Nb4Hf4CN7 (space group Amm2), at 5 GPa
functional: GGA-PBEsol
unit-cell edge length a: 4.433 Å
unit-cell edge length b: 8.848 Å
c-axis lattice parameter: 8.862 Å
theoretical density: 11.42 g/cc
average nearest-neighbor distance: 2.179 Å
⟨d$_{NN}$⟩ (Nb site, 6-fold coordination): 2.220 Å

Ta$_2$Ru$_2$IrCo$_3$ (space group No. 12), +1.5% (001) biaxial strain
functional: GGA-PBEsol
unit-cell edge length a: 9.233 Å
unit-cell edge length b: 5.405 Å
c-axis lattice parameter: 5.296 Å
theoretical density: 14.39 g/cc
average nearest-neighbor distance: 2.648 Å
min. Ru–1NN distance: 2.648 Å

Eu$_2$Ni$_{12}$As$_4$P$_3$ (space group No. 174)
functional: PBE+U
unit-cell edge length a: 9.317 Å
c-axis lattice parameter: 3.812 Å

Co$_4$GeTi (space group No. 187), under 10 GPa pressure
functional: GGA-PBE
unit-cell edge length a: 3.988 Å
c-axis lattice parameter: 4.899 Å
theoretical density: 8.768 g/cc
average nearest-neighbor distance: 2.351 Å
min. Ge–1NN distance: 2.302 Å
maximum first-shell bond length around germanium: 2.607 Å

MgZnSnO4 (space group Imma), +2.4% biaxial strain in the (001) plane
functional: GGA-PBEsol
unit-cell edge length a: 6.228 Å
unit-cell edge length b: 6.256 Å
c-axis lattice parameter: 8.306 Å
theoretical density: 5.591 g/cc
average nearest-neighbor distance: 2.011 Å
min. Zn–1NN distance: 2.075 Å

Ba$_2$PdO$_3$ (space group No. 71), +3% (001) biaxial strain
functional: r²SCAN
unit-cell edge length a: 3.959 Å
unit-cell edge length b: 4.227 Å
c-axis lattice parameter: 13.09 Å
theoretical density: 6.504 g/cc
average nearest-neighbor distance: 2.241 Å
min. Pd–1NN distance: 2.047 Å
experiment: Ba2PdO3 (Immm): a = 3.836, b = 4.08, c = 13.335 Å (powder X-ray diffraction, on the paper's own axes)

PbGeO$_3$ (space group No. 63)
functional: PBE+D3(BJ)
unit-cell edge length a: 2.996 Å
unit-cell edge length b: 11.04 Å
c-axis lattice parameter: 7.501 Å
theoretical density: 8.775 g/cc
average nearest-neighbor distance: 2.055 Å
experiment: PbGeO3 (phase not stated): density = 6.54 g/cm³ (single crystal)

cubic K$_2$SiF$_6$ (space group No. 225), ε_[111] = +1.5%, uniaxial
functional: GGA-PBEsol
unit-cell edge length a: 8.108 Å
theoretical density: 2.745 g/cc
average nearest-neighbor distance: 1.963 Å
min. K–1NN distance: 2.868 Å
maximum first-shell bond length around potassium: 2.907 Å
mean ε$_{trans}$: -0.394 %
experiment: unstrained K2SiF6 (J1_1 (K2PtCl6 type), Fm-3m): a = 8.19 Å (diffraction); unstrained K2SiF6 (cubic, Fm-3m): density = 2.67 g/cm³ (290 K)